First-principles data

| crystal | symmetry | system | observed | method | remark | result |
|---|---|---|---|---|---|---|
| CrVO4-type InO4P | #63 | - | band gap 3.8 eV | DFT-HSE06 | - | calculated bandgap 4.5 eV |
| β-Ge2Mo | #139 | - | - | DFT (LDA) | - | DOS within ~0.2 eV of E_F 0.235 states/eV per atom; average electron speed at the Fermi level 4.044 10⁵ m/s |
| CuIn | #194 | - | - | DFT-HSE06 | without LO-TO splitting | highest-frequency Γ mode without LO–TO splitting 241 cm^-1 |
| MgNY3 | #221 | - | - | LDA (VWN) | doubtful: the average over energy may be far from the value at the Fermi level itself, and can even change the other way | DOS within ~0.2 eV of E_F 1.108 states/eV per atom |
| Al4CaGa3 | #123 | - | - | DFT-HSE06 | without LO-TO splitting | highest-frequency Γ mode without LO–TO splitting 323 cm^-1 |
| wurtzite InAs | P63mc | -3% biaxial strain in the (0001) plane | unstrained InAs (F-43m): volume 27.79 Å³/atom (diffraction) | DFT (LDA) | - | volume per atom 26 Å3/atom |
| ordered In0.25Ga0.25Al0.5N | #82 | - | - | mBJ | - | calculated E_g (direct) 3.116 eV |
| Ga7NP3Sb3 | #160 | - | - | HSEsol | - | calculated bandgap 0.0 eV |
| ordered ScAl0.75In0.25O3 | #2 | - | - | DFT-r2SCAN | - | orientationally averaged effective hole mass (harmonic average) 1.870 mₑ; highest Gamma-point phonon wavenumber of the calculated cell 726.6 cm^-1 |
| AlNbTiW | #99 | - | - | DFT-PBEsol | - | stiffness matrix element C13 123.8 GPa; stiffness matrix element C33 230.1 GPa; stiffness matrix element C44 82.02 GPa; VRH Poisson's ratio 0.306; isotropic aggregate V_P 5.484 km/s; transverse sound velocity v_t of the polycrystalline aggregate 2.899 km/s |
| K2NiF4-type F4Rb2Zn | - | - | - | DFT-HSE06 | - | volume per atom 17 Å3/atom |
| PSn | #160 | - | PSn (hexagonal): density 4.98 g/cm³ (298 K) | r2SCAN+D3(BJ) | - | cell length a 3.918 Å; c-axis lattice parameter 23.93 Å; mass density 4.687 g/cm3; avg. NN distance r_NN 2.532 Å; avg. distance from Sn to its 4 NNs 2.613 Å |
| NaAgBr2 | R-3m | - | - | RPA@r2SCAN | - | formation energy from the elements -1.2 eV/atom |
| B2C2Lu | #127 | - | volume 9.76 Å³/atom (diffraction) | SCAN | - | volume per atom 10 Å3/atom |
| Fr2NbOF5 | I4mm | - | - | PET-MAD-S 1.6 (machine-learned potential) | - | bulk modulus B_0 10 GPa |
| MoSe2 | #166 | - | MoSe2 (P63/mmc): density 6.9 g/cm³ | rVV10 | - | mass density 6.695 g/cm3; avg. NN distance r_NN 2.588 Å; cell length a 3.333 Å; c-axis lattice parameter 19.64 Å; mean bond length between the Mo site and its 6 nearest neighbours 2.588 Å |
| Ca2SnGeAs4 | I-4 | - | - | TM | doubtful: it relaxed to a cell whose proportions differ from the given one's by over 8% | volume per atom 26 Å3/atom |
| CN2Nb2Ta | #8 | - | - | DFT-PBEsol | - | calculated bandgap 0.0 eV |
| Cd2MgS2Se | #119 | +0.8% biaxial strain in the (001) plane | - | DFT-r2SCAN | - | strain energy E_s 0.405 meV/atom; mean biaxial stress (tension positive) 0.361 GPa |
| GeSiVW | #25 | on the lattice of WTiSiGe | - | v2-sregTM | - | DOS within ~0.2 eV of E_F 0.733 states/eV per atom |
| Cr5Mo3 | #123 | - | - | WC | doubtful | DOS within ~0.2 eV of E_F 0.692 states/eV per atom |
| Li2O3Pb | #15 | - | a = 5.45, b = 9.26, c = 5.48 Å (on the paper's own axes) | DFT-r2SCAN | - | mass density 5.920 g/cm3; avg. NN distance r_NN 1.945 Å; cell length a 10.11 Å; lattice parameter b 5.859 Å; β (conventional cell) 124.1 degrees; mean bond length between the Pb site and its 3 nearest neighbours 2.099 Å |
| GePb5Sn2 | #160 | - | - | DFT-PBEsol | - | DOS within ~0.2 eV of E_F 0.254 states/eV per atom; VRH shear modulus G 11.89 GPa; Hill-averaged Young's modulus 32.02 GPa; stiffness matrix element C11 51.31 GPa; stiffness matrix element C12 27.31 GPa; stiffness matrix element C13 24.15 GPa |
| ordered Mg0.5Zn0.5S0.25Se0.75 | #156 | -1% uniaxial strain along [11-20] | - | DFT-r2SCAN | - | strain energy E_s 0.470 meV/atom; uniaxial normal stress (compression negative) -0.643 GPa |
| BNi2 | #12 | - | BNi2 (I4/mcm): volume 8.82 Å³/atom (diffraction) | r2SCAN+rVV10 | - | volume per atom 9 Å3/atom |
| Ba4CdTe5 | I4/mmm | - | - | DFT-PBEsol | - | volume per atom 39 Å3/atom |
| AsIn5NP3 | #160 | - | - | DFT-r2SCAN | - | mass density 5.199 g/cm3; avg. NN distance r_NN 2.447 Å; cell length a 4.082 Å; c-axis lattice parameter 50.20 Å; mean distance between the In site and its first-shell neighbors 2.495 Å |
| C2Ga2Ti3V | #156 | - | - | DFT-r2SCAN | - | mass density 5.671 g/cm3; avg. NN distance r_NN 2.250 Å; cell length a 3.026 Å; c-axis lattice parameter 13.22 Å; mean bond length between the Ga site and its 12 nearest neighbours 2.906 Å |
| Co2Cu2NiTa | #44 | - | - | DFT-PBEsol | - | formation energy from the elements 0.0 eV/atom |
| O3Te | #52 | - | - | SG4 | - | calculated E_g (direct) 1.468 eV |
| As2LaPt2 | #139 | - | - | DFT-r2SCAN | - | calculated bandgap 0.0 eV |
| AuBr3IKRb | #6 | - | - | SOGGA11 | - | DOS within ~0.2 eV of E_F 0.645 states/eV per atom |